DFT results

ordered Mg₀.₇₅Zn₀.₂₅O in P4/mmm, no. 123, -1.5% uniaxial strain along [001]; revPBE+D3(BJ); cell volume per atom 9.4 Å³/atom
ordered Sn₀.₁₂₅Si₀.₈₇₅ in R3, no. 146; DFT (LDA) (remark: without LO-TO splitting); ω_max(Γ) 475 1/cm
GaAlSc₄N₆ in P4/nmm, no. 129, -0.75% biaxial strain in the (100) plane; DFT (LDA) (remark: doubtful: the gap is so narrow that the bands may be crossed or inverted); computed band-gap energy 0.11 eV
NiCsCl₃ in P6₃/mmc, no. 194; HSEsol; computed band-gap energy 3.88 eV; vs experimental value: optical gap 3.51 eV (powder, diffuse reflectance)